Cu$_2$HgGeSe$_2$Te$_2$ [C2, monoclinic], Au on the Hg site, substituted fraction x = 1/4 / PBEsol / energy of substitution 0.44 eV
ordered Hf$_{0.8}$Ti$_{0.2}$S$_2$ [P-3m1, trigonal], Nb on the Ti site, substituted fraction x = 1/4 / r2SCAN+D3(BJ) (remark: doubtful) / total magnetization of the cell 1 μB / largest local spin magnetic moment μ$_{spin}$ 0.419 μB
Nb$_4$VTl [Amm2, orthorhombic] / PET-OMat-S (machine-learned potential) / volume per atom 18.3 Å³ per atom
Ba$_2$La$_2$CoTe$_2$O$_{12}$ [R-3, rhombohedral], neutral Co-on-La antisite defect, vs. pure elements, 38 atoms/cell / r2SCAN+rVV10 (remark: doubtful: it includes the strain energy of another functional's geometry) / defect formation enthalpy ΔH$_f$ 9.54 eV
ordered In$_{0.4}$Ga$_{0.6}$P$_{0.2}$As$_{0.8}$ [Cm, monoclinic], neutral vacant As site (next to 2 Ga and 2 In), supercell size: 30 atoms / PBEsol (remark: doubtful) / total magnetization of the cell 0.322 μB / largest local spin magnetic moment μ$_{spin}$ 0.047 μB
PtOF$_2$ [Pca2$_1$, orthorhombic], atomically thin sheet, 1 monolayer / GAM / ionization energy 8.97 eV
K$_2$As$_3$ [Fmmm, orthorhombic], Ba on the K site (8-fold site), substituted fraction x = 1/12 / r²SCAN / cell length a 8.834 Å / b 9.706 Å / lattice constant c 14.79 Å / mean dopant-site bond length (CN = 8) 3.465 Å / relative variation of the volume per atom -0.678 %
SrNbIr [P4/nmm, tetragonal], (100) face, film thickness 9.1 Å / r²SCAN / work function φ 3.21 eV
TaFeB [P-62m, hexagonal], (10-10) face, film thickness 5.1 Å / HSE06 / DOS near E$_F$ (about ±0.2 eV) 0.143 states/eV per atom / spin polarization around the Fermi energy -0.20 % / largest local spin magnetic moment μ$_{spin}$ 2.917 μB
MgAu$_6$Zn$_5$ [Immm, orthorhombic], (001) face, film thickness 6.6 Å / r²SCAN / mean nearest-neighbor separation 2.722 Å / extent of the slab's atomic coordinates along the surface normal 4.705 Å / minimum distance between any two atoms 2.691 Å
Sr$_4$O$_3$F$_2$ [C2/m, monoclinic], (110) face, film thickness 10.2 Å / HSE12 / theoretical minimum direct band gap 3.365 eV
β-MgMoO4 [C2/m], Mn substituting for Mo (site 2 of 2), 1 in 4 / SOGGA11 / theoretical largest energy gap near the Fermi level 1.812 eV / theoretical energy of the lowest unoccupied state relative to the highest occupied state 0.111 eV; vs experiment: undoped MgMoO4 (C2/m): band gap = 4.97 eV (single crystal, optical absorption edge)
Nb$_2$AlSb$_3$ [P-4m2, tetragonal], Bi on the Sb site (8-fold site), substituted fraction x = 1/24 / PBEsol / DOS near E$_F$ (about ±0.4 eV) 0.292 states/eV per atom
RbCrSnSe$_4$ [Pm, monoclinic], neutral vacant Se site (site 3 of 4), supercell size: 28 atoms / HSE06 / theoretical largest energy gap near the Fermi level 0.542 eV / theoretical energy of the lowest unoccupied state relative to the highest occupied state 0.542 eV / total magnetization of the cell 12 μB / largest local spin magnetic moment μ$_{spin}$ 3.236 μB
BaMn$_2$As$_2$O [P4/mmm, tetragonal], neutral H interstitial, supercell size: 24 atoms / r²SCAN / DOS near E$_F$ (about ±0.4 eV) 0.374 states/eV per atom / spin polarization around the Fermi energy 4.75 % / total magnetization of the cell 0.708 μB / largest local spin magnetic moment μ$_{spin}$ 3.757 μB
V$_3$Rh$_2$Pt [P4/mmm, tetragonal] / PET-MAD-S 1.6 (machine-learned potential) / formation enthalpy -0.46 eV/atom
Sc$_2$Ge$_2$Se$_5$ [Cm, monoclinic], (010) face, film thickness 10.9 Å / HSE06 / theoretical electronic band gap 2.17 eV
Co5Pd [P4/mmm], (110) surface, 7.2 Å film / MEAM (force field) / surface formation energy 2.18 J/m2
La$_4$Pt$_3$Ni [Pmm2, orthorhombic] / r²SCAN / DOS near E$_F$ (about ±0.4 eV) 0.733 states/eV per atom
Ru$_4$Pt$_3$ [I4/mmm, tetragonal], neutral vacant Ru site (site 2 of 2), supercell size: 35 atoms / PBEsol / DOS near E$_F$ (about ±0.4 eV) 0.968 states/eV per atom
PtGeS$_2$Se [C2/m, monoclinic], neutral Ge-on-Se antisite defect, vs. pure elements, 30 atoms/cell / r2SCAN+rVV10+SOC (remark: doubtful: it includes the strain energy of another functional's geometry) / defect formation enthalpy ΔH$_f$ 1.70 eV
BaZrO$_3$ [R-3c, rhombohedral], (10-10) face, film thickness 3.4 Å / HSE06 / theoretical electronic band gap 4.95 eV; vs experiment: bulk BaZrO3 (perovskite, Pm-3m): band gap = 5.0 eV (powder, optical spectroscopy)
Ti6NbMoCo4 [I4/mmm] / PBEsol / volume per atom 13.8 Å³ per atom
Cu$_2$SiSe$_3$ [Cmc2$_1$, orthorhombic], (100) face, film thickness 5.7 Å / HSE06 / surface formation energy 0.16 J/m2
L12 Au$_3$Cu, Hg on the Au site, Hg doping level: 16.7% / WC / DOS near E$_F$ (about ±0.4 eV) 0.298 states/eV per atom
Zr$_2$PdAu$_3$ [P4mm, tetragonal], Cd on the Pd site, substituted fraction x = 1/4 / PBEsol / DOS near E$_F$ (about ±0.4 eV) 0.476 states/eV per atom
Nb$_{14}$RuPt [Cmmm, orthorhombic], neutral Pt-on-Nb antisite defect (site 2 of 6), supercell size: 32 atoms / LDA / DOS near E$_F$ (about ±0.4 eV) 0.852 states/eV per atom
MgZn$_2$F$_6$ [P-31m, trigonal], (10-10) face, film thickness 13.3 Å / HSEsol / theoretical electronic band gap 6.57 eV
RuIr [I4$_1$/amd, tetragonal] / PET-MAD-S 1.6 (machine-learned potential) / volume per atom 13.9 Å³ per atom
Sb2S3 [P21/m] / HSE06+D3(BJ) / theoretical minimum direct band gap 1.514 eV / directional harmonic mean hole mass ⟨1/m$_h$*⟩⁻¹ 0.249 m_e; vs experiment: Sb2S3 (Pnma): smallest direct gap = 1.72 eV (single crystal, direct, optical absorption)
Cu$_2$GaBS$_4$ [Ama2, orthorhombic] / r²SCAN (remark: doubtful: the gap is so narrow that the bands may be inverted) / directional harmonic mean hole mass ⟨1/m$_h$*⟩⁻¹ 0.530 m_e
AgCu$_3$ [Imma, orthorhombic], (001) face, film thickness 14.7 Å / HSE06 (remark: doubtful) / DOS near E$_F$ (about ±0.2 eV) 0.222 states/eV per atom